TiPd2Cd (P4/mmm) / GGA-PBEsol / mean atomic volume: 16.1 Å3/atom
Cu2NiTi3S8 (R-3m), +1.6% biaxial strain in the (0001) plane, other dimensions held / GGA-PBE / avg. NN distance r$_{NN}$: 2.339 angstrom / minimum first-shell coordination distance d$_{min}$ of Ti: 2.452 angstrom / longest Ti bond length in the first coordination shell: 2.474 angstrom
HfZrSe2Te2, sheet / GGA-PBEsol / vacuum work function: 5.06 eV
ordered In$_{0.2}$Ga$_{0.4}$Al$_{0.4}$N (No. 160) / GGA-PBEsol / electron effective mass: 0.18 m0
ordered Sn$_{0.25}$Ge$_{0.75}$ (No. 115) / GGA-PBE / density of states N(E) averaged over approximately E$_{F}$ ± 0.2 eV: 0.048 states/eV per atom
B2 PdCu (No. 221) / GGA-PBEsol / lattice constant a: 2.963 angstrom / density: 10.85 g/cm^3 / avg. NN distance r$_{NN}$: 2.566 angstrom; vs experiment: a = 2.956 Å (CsCl type)
MoRu2Co3 (P3m1) / MACE-MPA-0 (machine-learned potential) / C$_{44}$: 83.19 GPa
LaCo$_{2}$B$_{2}$ (No. 139), +1.6% biaxial strain in the (001) plane / GGA-PBEsol / density of states N(E) averaged over approximately E$_{F}$ ± 0.2 eV: 0.437 states/eV per atom / elastic strain energy: 6.665 meV atom⁻¹ / mean in-plane normal stress in the tension-positive convention: 5.159 GPa
TaZn$_{3}$ (No. 221) / GGA-PBEsol / density of states N(E) averaged over approximately E$_{F}$ ± 0.2 eV: 0.311 states/eV per atom / mean Fermi velocity ⟨v$_{F}$⟩: 6.000 10⁵ m/s / Voigt–Reuss–Hill shear modulus: 81.83 GPa / Hill Young's modulus E$_{H}$: 207.4 GPa / C$_{11}$: 225.4 GPa / C$_{12}$: 109.9 GPa
Sr$_{4}$MoFe$_{3}$O$_{12}$ (No. 123), +1.5% uniaxial strain along [100] / GGA-PBEsol (remark: doubtful) / elastic strain energy: 1.483 meV atom⁻¹
simple cubic antimony / r²SCAN (remark: doubtful: the k-mesh, or the interpolation on it, may be too coarse) / lattice constant a: 3.094 angstrom / density: 6.826 g/cm^3 / avg. NN distance r$_{NN}$: 3.094 angstrom / minimum first-shell coordination distance d$_{min}$ of Sb: 3.094 angstrom / longest Sb bond length in the first coordination shell: 3.094 angstrom; vs experiment: a = 3.16 Å (diffraction); Sb (hexagonal, R-3m): density 6.69 g/cm³ (293 K)
ordered MgCuS$_{1.5}$Se$_{0.5}$ (No. 156) / GGA-PBEsol / density of states N(E) averaged over approximately E$_{F}$ ± 0.2 eV: 0.532 states/eV per atom
Co$_{2}$Ni$_{2}$Pd (No. 166) / GGA-PBEsol / density of states N(E) averaged over approximately E$_{F}$ ± 0.2 eV: 1.224 states/eV per atom / electron spin polarization in an energy window around E$_{F}$: -72.38 % / maximum local spin moment: 1.815 μ_B
HfGeO4 (P-421m) / GGA-PBEsol (remark: without LO-TO splitting) / highest Γ-point phonon frequency: 812 cm-1
MnFePt$_{6}$ (No. 123), +3% biaxial strain in the (001) plane / PET-OMat-S (machine-learned potential) / mean atomic volume: 15.4 Å3/atom
ordered WS$_{1.5}$Se$_{0.5}$, isolated sheet, +2% biaxial strain in its plane / optB88-vdW / elastic strain energy: 11.80 meV atom⁻¹ / mean in-plane 2D stress (positive = tensile): 3.128 N/m
TiWCr$_{2}$C$_{2}$ (No. 99), +1.5% uniaxial strain along [110] / GGA-PBEsol / lattice constant a: 3.041 angstrom / unit cell dimension c: 6.979 angstrom / density: 9.255 g/cm^3 / avg. NN distance r$_{NN}$: 1.975 angstrom / minimum first-shell coordination distance d$_{min}$ of W: 2.092 angstrom / longest W bond length in the first coordination shell: 2.168 angstrom
V6O7F5 (Amm2), Amm2 order with 60% unlike pairs / PET-OMat-S (machine-learned potential) / energy relative to the Amm2 ordering with 62% unlike pairs: 1.878 meV atom⁻¹
B2 ScAg (Pm-3m) / GGA-PBEsol / mean atomic volume: 19.3 Å3/atom; vs experiment: volume 19.86 Å³/atom (diffraction)
ordered Cd$_{0.5}$Zn$_{0.5}$Te (No. 160) / bond-order (force field) / mean atomic volume: 30.7 Å3/atom
NbSi$_{2}$C$_{2}$Sn (No. 44), at 3 GPa / GGA-PBEsol / density of states N(E) averaged over approximately E$_{F}$ ± 0.2 eV: 0.453 states/eV per atom
ordered Mg$_{0.5}$Zn$_{0.5}$O (No. 156), -3% biaxial strain in the (10-10) plane / CHGNet 0.3.0 (machine-learned potential) / mean atomic volume: 9.6 Å3/atom
BaNb$_{3}$O$_{6}$ (No. 160), -1% uniaxial strain along [0001] / PET-OMat-S (machine-learned potential) / elastic strain energy: 0.997 meV atom⁻¹ / uniaxial stress (+ tensile, − compressive): -2.641 GPa
GeSi$_{2}$O$_{6}$ (No. 21) / GGA-PBEsol / lattice constant a: 5.143 angstrom / b-axis lattice constant: 9.044 angstrom / unit cell dimension c: 5.667 angstrom / density: 2.833 g/cm^3 / avg. NN distance r$_{NN}$: 1.630 angstrom